Calculated properties

Formula  Space group  System  measured  Theory  Result
cubic CrMgO3  No. 221  lattice fixed to that of MgVO3  -  DFT (PBE)  ⟨d_NN⟩ 2.028 Å; mean bond length between the Cr site and its 6 nearest neighbours 1.873 Å
cubic boron monophosphide  -  (001) biaxial strain, ε = +0.8%  BP (F-43m): smallest direct gap 4.25 eV (film, photo- and electroreflectance)  PBE0@PBE  computed minimum direct band gap 4.813 eV
tetragonal Ru2VTa  No. 123  -  -  DFT (PBEsol)  cell volume per atom 14.3 Å3/atom
C15 Pd2Ca  No. 227  lattice fixed to that of EuPd2  -  DFT (PBEsol)  computed VBM–CBM gap 0.00 eV